Q: What does r2SCAN give for the orthorhombic iron tetraboride (001) surface (d<sub>slab</sub> = 6.0 Å)?
A: The theoretical E<sub>gap</sub> is 0.0 eV.
In experiments on bulk FeB4 (Pnnm), the band gap is 0 eV (a metal, no gap).

Task: estimate the HSE06 result for Co5GaBC (Imm2) (remark: doubtful: it relaxed to a cell whose proportions differ from the given one's by over 8%).
Answer: theoretical E<sub>gap</sub> 0.0 eV